compound	symmetry	case	functional	remark	result	experiment
VCu$_{3}$	Pm$\bar{3}$m	in the unit cell of VIr$_{3}$	MACE-MPA-0 (machine-learned potential)	-	lowest zone-centre optic mode frequency (negative when imaginary) 105.4 cm⁻¹	-
K2Li2ZrTe4	C222	-	optB88-vdW	-	V/N 33.7 A^3/atom	-
hexagonal La$_{2}$O$_{3}$	-	[0001]–[11$\bar{2}$0] shear strain: +1.2%	HSE06	-	calculated E$_{g}$ (direct) 5.404 eV	La2O3 (C-form, Ia-3): optical gap 5.6 eV (film, onset of strong absorption, UV absorption edge)
RbCrS$_{2}$	R3m	-	HSE06	-	calculated VBM–CBM gap 2.49 eV	-
LaTi$_{2}$CoIr	Cmcm	-	vdW-DF-cx	doubtful: it includes the strain energy of another functional's geometry	E$_{f}$ -0.52 eV per atom	-
Zn$_{2}$CuAl$_{3}$	P$\bar{3}$m1	-	r2SCAN	-	lowest zone-centre optic mode frequency (negative when imaginary) 65.80 cm⁻¹	-
In$_{2}$PBi	P3m1	-	PBEsol	-	E$_{f}$ 0.02 eV per atom	-
RbNa$_{2}$CuO$_{2}$	I4/mmm	-	LDA	-	calculated E$_{g}$ (direct) 1.973 eV	-
Ag$_{2}$AuIn	P4/mmm	-	r2SCAN	-	V/N 18.4 A^3/atom	-
TaV$_{2}$MoS$_{6}$	R3	pressurized to 5 GPa	HSE06	-	calculated VBM–CBM gap 0.00 eV	-
AgTaCl$_{6}$	R$\bar{3}$	+1.5% equibiaxial strain in (0001)	PBEsol	without LO-TO splitting	maximum zone-center phonon frequency (no LO-TO splitting) 372 cm⁻¹	-
Mg$_{4}$Pt$_{3}$AuAlGa	P1	-	r2SCAN	-	calculated density 9.158 g/cc; ⟨d$_{NN}$⟩ 2.590 angstrom; a-axis length 5.220 angstrom; cell length b 5.222 angstrom; lattice constant c 7.786 angstrom; Ga–neighbour distance averaged over the 4 closest atoms 2.511 angstrom	-
Cd2Zn3Te5	I-4m2	-	PBEsol	doubtful	mean high-frequency relative permittivity 9.112; κ$_{l}$,avg (300 K) 5.604 W/mK; phonon thermal conductivity perpendicular to the c-axis at room temperature 6.314 W/mK; mean κ$_{lat}$ of the monoisotopic crystal at room temperature 5.720 W/mK; static refractive index n(0) averaged over directions 3.019	-
LaLuNb$_{2}$O$_{8}$	Cm	-	LDA	-	LaNbO$_{4}$–LuNbO$_{4}$ mixing energy (Cmc21 endmembers as reference) 10.78 meV atom⁻¹	-
body-centered cubic Ta	-	under uniaxial strain of +2% in the [001] direction, other dimensions fixed	LDA	-	density of electronic states g(E) within roughly 0.2 eV on either side of the Fermi level 1.331 states/eV per atom; Fermi velocity averaged over the Fermi surface 6.102 10⁵ m/s; E(ε) − E(0) 6.300 meV atom⁻¹; stress along the uniaxial loading direction (positive for tension) 5.721 GPa; intraband plasma frequency ω$_{p}$ (isotropic average) 8.790 eV; unscreened plasma energy in the basal plane 8.863 eV	unstrained Ta (Im-3m): plasma energy 6.2 eV, plasma energy 7.2 eV (295 K, Drude fit)
K$_{2}$Li$_{2}$TiS$_{4}$	C222	-	HSE06	-	E$_{f}$ -1.49 eV per atom	-
La6Zn4AlSi	I4/mmm	-	rev-vdW-DF2	doubtful: it includes the strain energy of another functional's geometry	E$_{f}$ -0.37 eV per atom	-
Sc$_{2}$TiSe$_{4}$	Cmmm	in the unit cell of Sc$_{2}$HfSe$_{4}$	HISS	-	magnetic moment 0.22 Bohr magnetons per atom	-
Zr$_{2}$N$_{2}$O	I4/mmm	-	PBEsol	-	K$_{0}$ 157 GPa	-
CaZn$_{2}$Al$_{2}$Se$_{6}$	P1	-	r2SCAN	-	calculated density 4.012 g/cc; ⟨d$_{NN}$⟩ 2.422 angstrom; a-axis length 7.233 angstrom; cell length b 7.258 angstrom; lattice constant c 7.477 angstrom; average distance from the Zn site to its 4 nearest neighbors 2.455 angstrom	-
AgNi4Sn	F-43m	on the lattice of AgCu4Sn	MACE-MPA-0 (machine-learned potential)	-	lowest zone-centre optic mode frequency (negative when imaginary) 43.96 cm⁻¹	-
Mg$_{2}$WAu$_{3}$	P4/mmm	-	MACE-MPA-0 (machine-learned potential)	-	lowest zone-centre optic mode frequency (negative when imaginary) 48.55 cm⁻¹	-
Cr$_{3}$VCN	Imm2	-	LDA	doubtful: it includes the strain energy of another functional's geometry	E$_{f}$ -0.39 eV per atom	-
Zn3SSe2	I-4m2	+2.4% biaxial strain in the (001) plane	PBEsol	-	E(ε) − E(0) 5.307 meV atom⁻¹; average in-plane stress (tensile positive) 1.854 GPa	-
TaNbW$_{2}$BC	P1	-	HSE06	-	V/N 13.3 A^3/atom	-
TiTaCu	P4/nmm	pressurized to 3 GPa	HISS	-	calculated VBM–CBM gap 0.00 eV	-
Hf3TiC2N2	Pmm2	-	HSE06	-	calculated VBM–CBM gap 0.00 eV	-
Ca2SnI6	C2/m	-	r2SCAN+rVV10	-	calculated density 4.356 g/cc; ⟨d$_{NN}$⟩ 3.135 angstrom; a-axis length 19.10 angstrom; cell length b 4.472 angstrom; lattice constant c 8.722 angstrom; lattice parameter β (conventional cell) 100.6 deg	-
MgGeP$_{2}$O$_{8}$	C2/m	-	r2SCAN+D3(BJ)-ATM	-	V/N 10.3 A^3/atom	-
HfCl$_{4}$	I$\bar{4}$2m	-	r2SCAN+D3(BJ)	without LO-TO splitting	maximum zone-center phonon frequency (no LO-TO splitting) 382 cm⁻¹	-
AgIn$_{2}$AsTe$_{2}$	I$\bar{4}$m2	-	PBEsol	-	polycrystalline shear modulus in the Voigt-Reuss-Hill approximation 16.98 GPa; Young's modulus (Voigt–Reuss–Hill average) 45.54 GPa; single-crystal elastic constant C11 74.25 GPa; single-crystal elastic constant C12 28.42 GPa; single-crystal elastic constant C13 40.58 GPa; single-crystal elastic constant C33 62.88 GPa	-
PtRh$_{2}$	P$\bar{3}$m1	-	r2SCAN+rVV10	-	V/N 14.2 A^3/atom	-